DFT results

At the DFT (PBEsol) level, HfTiN2 (R3m, rhombohedral) shows a θD^el of 463.4 K.
At the DFT (PBEsol) level, Ru (at 3 GPa) shows a θD^el of 582.6 K. Experiment gives Ru (hexagonal, P63/mmc) at ambient pressure a Debye temperature of 600 K (approximate).
According to DFT (PBEsol), rhombohedral GeTe has a θD^el of 252.8 K. Experiment gives it a Debye temperature of 166 K (calorimetric, from liquid-helium-range heat capacity).
At the DFT (PBEsol) level, TiRhCoAl (P4mm, tetragonal) shows a θD^el of 444.3 K.
At the DFT (PBEsol) level, MgSc3B8 (P6/mmm, hexagonal) shows a θD^el of 1104 K.
According to DFT (PBEsol), SrCdSi (P-6m2, hexagonal) has a θD^el of 277.7 K.
At the DFT (PBE) level, Rb2BrCl (P4/mmm, tetragonal) shows a θD^el of 148.1 K.
According to DFT (PBEsol), Cd2ZnTe3 (I-4m2, tetragonal) has a θD^el of 178.2 K.
According to DFT-LDA, CoGe (Pm-3m) has a θD^el of 275.5 K. Experimentally, CoGe (P213) has a Debye temperature of 403 K (calorimetric, T^3 term of the low-temperature heat capacity).
According to r2SCAN meta-GGA, TaHfC2 (P4/mmm) has a θD^el of 575.0 K.
At the DFT (PBEsol) level, wurtzite SiGe (P63mc, hexagonal) shows a θD^el of 453.7 K.
According to DFT (PBEsol), ScInAlN3 (P3m1, trigonal) has a θD^el of 699.5 K.
According to DFT (PBEsol), AgCuSn (F-43m) has a θD^el of 209.8 K.
According to r2SCAN meta-GGA, Ti2MoRu (P4/mmm, tetragonal) has a θD^el of 425.2 K.
At the DFT (PBEsol) level, YTe (P-6m2, hexagonal) shows a θD^el of 267.1 K.
At the DFT (PBEsol) level, PtCuAl2 (P4/mmm, tetragonal) shows a θD^el of 319.7 K.